Crystal & Space group & Case & Functional & Volume [Å³ per atom] & measured \\
\hline
SiGe & Cm & - & SevenNet-l3i5 (machine-learned potential) & 22.0 & - \\
TaNb$_{2}$TiC$_{4}$ & P2/m & +1.5% [100] uniaxial strain & MACE-MPA-0 (machine-learned potential) & 11.1 & - \\
Co$_{2}$HfSc & Fm$\bar{3}$m & - & PET-OMat-S (machine-learned potential) & 15.5 & - \\
δ-WN & P$\bar{6}$m2 & under 4 GPa pressure & PET-MAD-S 1.6 (machine-learned potential) & 10.0 & WN (P-6m2) at ambient pressure: volume 10.23 Å³/atom (diffraction) \\